First-principles data

ScThO3 in Pnma; r2SCAN+rVV10; calculated band-gap energy: 0.00 eV
AgMgPS4 in I-4; DFT-HSE06; calculated band-gap energy: 3.19 eV
Sr2SiO4 in Pnma; DFT-HSE06; calculated band-gap energy: 5.22 eV
Ti2Sn2N in P-3m1; DFT-r2SCAN; calculated band-gap energy: 0.00 eV
Cd8Be3O11 in Cc; DFT-r2SCAN; calculated band-gap energy: 1.02 eV
FeGa in P4/mmm; OFR2; calculated band-gap energy: 0.00 eV
GdLuGaAlO6 in I41/a; DFT-HSE06; calculated band-gap energy: 5.62 eV
Gd2IrO6 in P2/c; DFT-r2SCAN; calculated band-gap energy: 0.75 eV
ZnAlMoO4 in P-4m2; DD-r2SCANH with spin-orbit coupling; calculated band-gap energy: 3.42 eV
B4AsP3 in I-42m; DFT-HSE06; calculated band-gap energy: 1.90 eV
InGa3Ge2S2 in P2221; DFT-r2SCAN; calculated band-gap energy: 0.78 eV
RbNaDy2O4 in P63mc; DFT-HSE06 (remark: 4f levels left out); calculated band-gap energy: 5.27 eV
MoO3 in Pbcn; HSEsol; calculated band-gap energy: 2.64 eV; vs experiment: MoO3 (orthorhombic alpha-MoO3, Pnma): band gap = 3.2 eV
InAl2P3 in Cc; DFT-HSE06; calculated band-gap energy: 2.31 eV
Pb2ZrTcO6 in P21/c; DFT-HSE06; calculated band-gap energy: 2.28 eV
Na26ScNb7O32 in P1; DFT-HSE06; calculated band-gap energy: 4.63 eV